Calculated properties

Calculations on rhombohedral perovskite potassium niobate with GW (G₀W₀@LDA) yield a computed band gap of 4.0 eV.
Calculations on CdMnSeTe (Cm) (+1.5% uniaxial strain along [100], other dimensions held) with HSE06 yield a computed band gap of 1.5 eV.
With mBJ, we obtain for Pb2HfSnO6 (#107) (pressurized to 6 GPa) a computed band gap of 3.6 eV.
Calculations on Ga5Al2SbAs6 (#160) with HSE03 yield a computed band gap of 0.4 eV.
With HSE06@PBE, we obtain for a two-dimensional crystal of tin disulfide (in-plane strain: +3%, biaxial) a computed band gap of 2.5 eV.
Calculations on sillimanite (Al2SiO5) with HSE06@PBE yield a computed band gap of 7.0 eV. In experiments on Al2SiO5 (Pnma), the band gap is 9.1 eV (single crystal, XPS valence edge plus core-level electron energy loss onset).
Calculations on Ge2SeTe (#166) with HSE06@PBE yield a computed band gap of 0.5 eV.
Calculations on La2Sc4InGaN8 (#65) with HSE06 yield a computed band gap of 1.0 eV.
Calculations on Si3GeSn2 (#44) (+1.6% axial strain along [001] at fixed cross-section) with r²SCAN yield a computed band gap of 0.0 eV.
Calculations on MgSbF5 (P21/c) (-0.8% biaxial strain in the (010) plane) with HSE06@PBE yield a computed band gap of 5.5 eV.
Calculations on In2PAs (#8) (+2% uniaxial deformation along [100]) with PBE yield a computed band gap of 0.0 eV.
Calculations on TlGaF4 (I-4m2) with HSE06@PBE yield a computed band gap of 4.4 eV.
Calculations on CdIn2SiO6 (#87) with LDA yield a computed band gap of 0.3 eV.
With PBEsol, we obtain for ZrTi2MoN4 (#160) ((10-10) in-plane biaxial strain of +3.6%) a computed band gap of 0.0 eV.
With HSE06@PBE, we obtain for RbLiPb2Cl6 (#123) a computed band gap of 2.1 eV.
With HSE06+D3(BJ), we obtain for Na4SeSO8 (#22) (-3.6% uniaxial deformation along [100]) a computed band gap of 6.0 eV.
Calculations on Al2AsP (#160) with HSE06 yield a computed band gap of 2.1 eV.
Calculations on Ge2Sb2SeTe4 (#8) (+1.6% (001) biaxial strain, out-of-plane dimension fixed) with PBEsol yield a computed band gap of 0.0 eV. When Ge2Sb2SeTe4 (alloy, R-3m) is measured, the band gap is 0.59 eV (film, FTIR reflectance and ellipsometry).
Calculations on TiTaMo (#74) (+1.8% shear deformation between [100] and [001]) with PBEsol yield a computed band gap of 0.0 eV.
Calculations on TlInS2-II (R-3m) with HSE06@PBE yield a computed band gap of 1.0 eV. As measured, TlInS2 (C2/c) has a band gap of 2.2 eV (indirect).
With GW (G₀W₀@PBE), we obtain for zirconium nitride fluoride (#216) a computed band gap of 4.5 eV.
With GW (G₀W₀@PBEsol), we obtain for Mg2ZnO3 (#164) a computed band gap of 5.2 eV.
With GW (G₀W₀@PBE), we obtain for 3R-molybdenum disulfide (#160) (pressurized to 4 GPa) a computed band gap of 0.9 eV.
Calculations on Al3As2Sb (#8) ((001) in-plane biaxial strain of +2%) with HSE06@PBE yield a computed band gap of 1.7 eV.
Calculations on thallium chloride (#225) (+2.25% uniaxial deformation along [001]) with GW (G₀W₀@PBE) yield a computed band gap of 4.0 eV. In the lab, unstrained TlCl (cubic, Pm-3m) shows a band gap of 3.2 eV.
Calculations on MgZnO2 (P3m1) (at 5 GPa) with GW (G₀W₀@PBE) yield a computed band gap of 3.5 eV. When Mg0.5Zn0.5O (alloy) is measured, the band gap is 4.5 eV (film).
Calculations on CoB (Cmcm) (+1.2% uniaxial strain along [100]) with PBE yield a computed band gap of 0.0 eV. Experimentally, unstrained CoB (Pnma) has a band gap of 0 eV (a metal, no gap).
Calculations on BaSrZr2O6 (#38) with PBE yield a computed band gap of 3.3 eV.
Calculations on Cd2Zn2Se3Te (#8) with HSE06@PBE yield a computed band gap of 1.1 eV.
Calculations on CdZnTe2 (#160) (+1.12% shear deformation between [1-100] and [11-20]) with HSE06@PBE yield a computed band gap of 1.5 eV.
With HSE06@PBE, we obtain for Ga2AlN3 (#156) (+2.4% (10-10) biaxial strain, out-of-plane dimension fixed) a computed band gap of 3.0 eV. Measurements on Ga2AlN3 (alloy, P63mc) find a band gap of 4.09 eV (film, photoluminescence peak).
Calculations on GeZnSSe (P-6m2) with HSE03 (remark: doubtful: the step to a band edge, which was taken from another method's bands, may not hold here) yield a computed band gap of 0.5 eV.